Computed values

W4Mo3 in I4mm / MACE-MPA-0 (machine-learned potential) / atomic volume: 16 Å³ per atom
Sr3Hf2SnO9 in P4/mmm / MACE-MPA-0 (machine-learned potential) / atomic volume: 14 Å³ per atom
In4Ga4N3As5 in P3m1 / DFT (PBE) / atomic volume: 22 Å³ per atom
BaSrZr2O6 in Fm-3m / DFT (PBE) / atomic volume: 15 Å³ per atom
CsCaBr2I in Pmma / MACE-MPA-0 (machine-learned potential) / atomic volume: 42 Å³ per atom
FePdNi2 in P4/mmm / DFT (PBEsol) / atomic volume: 12 Å³ per atom
lithium manganese(III) oxide (LiMnO2) in R3m / CHGNet 0.3.0 (machine-learned potential) (remark: not the ground state) / atomic volume: 10 Å³ per atom [experimental value: LiMnO2 (Pmmn): volume = 9.23 Å³/atom (diffraction)]
Co3Mn4O6F6 in I-43m / PBE+U / atomic volume: 14 Å³ per atom